HgSiBi2 in P3m1 (under 6 GPa pressure) was studied in PBE, where its V/N equals 32 Å³ per atom.

Within PBEsol, Ge2STe in Pm is found to have a V/N of 24 Å³ per atom.

Within LDA, PbSnO2 in P4mm is found to have a V/N of 18 Å³ per atom.

Mg5Ag in R32 was studied in PBEsol, where its V/N equals 20 Å³ per atom.

MgCd3Zn2S6 in P3m1 (biaxial ε∥ = +2%, (0001) plane) was studied in PBE, where its V/N equals 24 Å³ per atom.

Within PET-OMat-S (machine-learned potential), AgAuSn8 in C222 is found to have a V/N of 27 Å³ per atom.

Within PET-OMat-S (machine-learned potential), HfCrN2 in P-6 (remark: not the ground state) is found to have a V/N of 11 Å³ per atom.

Experiment gives CuO (C2/c) at ambient pressure a volume of 10.13 Å³/atom (diffraction). CuO (cupric oxide) in P63/mmc (under 1 GPa pressure) was studied in PBE+D3(BJ), where its V/N equals 12 Å³ per atom.

When unstrained BiSe (Fm-3m) is measured, the volume is 26.87 Å³/atom (diffraction). nevskite (bismuth monoselenide) in P-3m1 (biaxial ε∥ = -1.6%, (0001) plane) was studied in PBE+D3(BJ), where its V/N equals 29 Å³ per atom.

In experiments on MgAl2O4 (Fd-3m), the volume is 9.42 Å³/atom (diffraction). magnesium aluminate spinel was studied in PBEsol, where its V/N equals 10 Å³ per atom.

Fe3Co4Ni2Si3 in P-3m1 was studied in r²SCAN, where its V/N equals 11 Å³ per atom.

Within PBEsol, ThCr2Si2-type LaCo2P2 is found to have a V/N of 15 Å³ per atom.

Ge3Hf3N8 in R-3m was studied in PET-OMAD-S+D3(BJ) (machine-learned potential), where its V/N equals 11 Å³ per atom.

Experiment gives unstrained WSe2 (P63/mmc) a volume of 20.26 Å³/atom (diffraction). 2H-WSe2 in P63/mmc (-3% biaxial strain in the (0001) plane) was studied in PBE+D3(BJ), where its V/N equals 19 Å³ per atom.

Sn2ZrTiO6 in Pmm2 was studied in r²SCAN, where its V/N equals 14 Å³ per atom.

Within LAK, AuAlSe2 in P-3m1 is found to have a V/N of 21 Å³ per atom.

CaSnO2S in P4/mmm was studied in MACE-MPA-0 (machine-learned potential), where its V/N equals 17 Å³ per atom.

SiGe in P21/m (+1% biaxial strain in the (001) plane) was studied in MACE-MPA-0 (machine-learned potential), where its V/N equals 22 Å³ per atom.

In the lab, Si3N4 (P31c) shows a volume of 10.49 Å³/atom (diffraction). Within PBE, alpha-silicon nitride in P31c is found to have a V/N of 11 Å³ per atom.

Within PBEsol, NaBaCeAsO6 in F-43m (biaxial ε∥ = -1.5%, (001) plane) is found to have a V/N of 13 Å³ per atom.

TaW6 in C2/m was studied in CHGNet 0.3.0 (machine-learned potential), where its V/N equals 16 Å³ per atom.

Within r²SCAN, HfAl in P4/mmm is found to have a V/N of 19 Å³ per atom.

Within WC, MgAl in Fd-3m is found to have a V/N of 19 Å³ per atom.

Experimentally, unstrained AgNO2 (Imm2) has a volume of 14.10 Å³/atom (diffraction). Within PET-MAD-S 1.6+D3(BJ) (machine-learned potential), AgNO2 (silver nitrite) in Imm2 (+1.2% uniaxial deformation along [100]) is found to have a V/N of 13 Å³ per atom.